First-principles data

Ge2Sb2Te5 (Cm, #8), (010) slab, 12.0 Å thick film
functional: r2SCAN meta-GGA
average nearest-neighbor distance ⟨d_NN⟩: 2.776 angstrom
z_max − z_min of the slab's atomic positions: 9.683 angstrom
minimum interatomic distance: 2.715 angstrom

Rb2KF3 (C2/c)
functional: DFT (PBE)
electron effective mass: 0.49 mₑ

beta-Ge3N4 (P6_3/m, #176), substitutional antimony impurity at the germanium site (SbGe), site fraction 1/12
functional: PET-OMat-S (machine-learned potential)
substitutional energy: 2.84 eV

B1 AlN, (001) slab, 8.1 Å thick film
functional: DFT (PBEsol)
surface formation energy: 1.55 J/m2

molybdenite (MoS2) (P6_3/mmc, #194), neutral lithium interstitial (Li_i), 24-atom supercell, S-rich conditions
functional: MACE-MPA-0 (machine-learned potential)
remark: doubtful: it includes the strain energy of another functional's geometry
formation enthalpy: -1.54 eV

MgCd2ZnS4 (Pm, #6), neutral cadmium-on-zinc antisite defect (CdZn), 32-atom host supercell, chemical potentials taken from the elemental phases
functional: DFT (PBEsol)
formation enthalpy: 0.23 eV

WMoSe2Te2 (Pmn2_1, #31), ultrathin sheet, 1 layer thick
functional: PBE+D3(BJ)
heat of formation: -0.23 eV per atom

B6P5N (P31m)
functional: DFT-LDA
remark: doubtful: it includes the strain energy of another functional's geometry
energy relative to the composition-weighted average of BN and BP in their P63mc forms: 172.8 meV/atom

Fe2CoPd (P4/mmm, #123), (110) slab, 5.8 Å thick film
functional: DFT (PBE)
surface formation energy: 1.98 J/m2

MgZn4Te5 (R3m)
functional: RPBE
electron effective mass: 0.11 mₑ

K2NaAlH6 (Fm-3m)
functional: r2SCAN meta-GGA
atomic volume: 12.9 Å^3/atom

Nb2Rh5Cu2Al5 (P4mm, #99)
functional: DFT (PBEsol)
electronic density of states near the Fermi level (within about 0.4 eV): 0.445 states/eV per atom

W2SSe3 (P3m1, #156), substitutional iron impurity at the tungsten site (FeW) (next to 6 Se), 25% Fe doping
functional: WC
remark: doubtful: the moment doesn't fit the electron count, so bands are partly filled on this k-mesh
net magnetic moment of the simulation cell (spin only): 1.515 Bohr magnetons
highest spin moment of any atom: 1.528 Bohr magnetons

PdNiB (Pmn21)
functional: SevenNet-0 (machine-learned potential)
wavenumber of the lowest-lying optical phonon at the Brillouin zone centre (negative if imaginary): 87.38 cm^-1

W4Se5Te3 (P3m1, #156), substitutional bismuth impurity at the selenium site (BiSe) (site 3 of 5), site fraction 1/15
functional: r2SCAN meta-GGA
remark: doubtful: the moment doesn't fit the electron count, so bands are partly filled on this k-mesh
net magnetic moment of the simulation cell (spin only): 0.567 Bohr magnetons
highest spin moment of any atom: 0.120 Bohr magnetons

HfGeSi4N8 (I-4, #82), neutral native silicon interstitial (Si_i), supercell size: 28 atoms
functional: DFT (PBE)
calculated largest energy gap near the Fermi level: 0.602 eV
calculated E_LUMO − E_HOMO: 0.602 eV

antifluorite Rb2Se (Fm-3m), (111) surface, 4.6 Å film
functional: r2SCAN+rVV10
ionization potential (IP): 3.13 eV

GaAlN2 (R-3m, #166), (11-20) slab, 5.9 Å thick film
functional: DFT (PBE)
work function φ: 4.72 eV

MgIn5 (P-62m), (10-10) surface, 15.1 Å film
functional: DFT (PBE)
average nearest-neighbor distance ⟨d_NN⟩: 3.203 angstrom
z_max − z_min of the slab's atomic positions: 12.98 angstrom
minimum interatomic distance: 3.162 angstrom

Sb3AsP4 (P1, #1)
functional: PBE+D3(BJ)
avg. distance from Sb to its 3 NNs: 2.599 angstrom

CuCrS2 (R3m, #160), (11-20) slab, 6.9 Å thick film
functional: r2SCAN meta-GGA
remark: doubtful: it includes the strain energy of another functional's geometry
surface formation energy: 0.83 J/m2

TaWO4 (Cmmm, #65), (010) slab, 10.7 Å thick film
functional: DFT (PBE)
remark: doubtful
electronic density of states near the Fermi level (within about 0.2 eV): 0.444 states/eV per atom

β-Ga2O3 (C2/m), (100) surface, 11.9 Å film
functional: DFT (PBE)
ionization potential (IP): 7.02 eV

Se (P3_121, #152)
functional: HSE06@PBE
calculated largest energy gap near the Fermi level: 0.815 eV
calculated E_LUMO − E_HOMO: 0.815 eV
experimental value: band gap = 1.8 eV (298 K)

WMoN2 (Pmm2)
functional: r2SCAN meta-GGA
electronic density of states near the Fermi level (within about 0.4 eV): 0.524 states/eV per atom

1T-TiTe2 (P-3m1, #164), ultrathin sheet, 5-layer slab
functional: DFT-LDA
electronic density of states near the Fermi level (within about 0.2 eV): 0.519 states/eV per atom

Al2TaNbO8 (Immm, #71)
functional: DFT (PBE)
atomic volume: 10.6 Å^3/atom

Ba2CuO2Cl (R-3m, #166), substitutional palladium impurity at the copper site (PdCu), site fraction 1/4
functional: DFT (PBEsol)
substitutional energy: 1.24 eV

TiSn3O8 (Immm)
functional: DFT (PBE)
cell length a: 6.354 angstrom
unit-cell edge length b: 6.757 angstrom
cell length c: 6.768 angstrom

In5As3Sb2 (Imm2, #44)
functional: DFT-LDA
remark: doubtful: it includes the strain energy of another functional's geometry
heat of formation: -0.14 eV per atom

BaAl2B2O7 (R32, #155)
functional: r2SCAN meta-GGA
calculated largest energy gap near the Fermi level: 5.279 eV
calculated E_LUMO − E_HOMO: 5.279 eV
experimental value: optical gap = 6.19 eV

HfZrCN (P2_1/m, #11), (010) slab, 8.1 Å thick film
functional: DFT (PBE)
remark: doubtful: it includes the strain energy of another functional's geometry
surface formation energy: 3.15 J/m2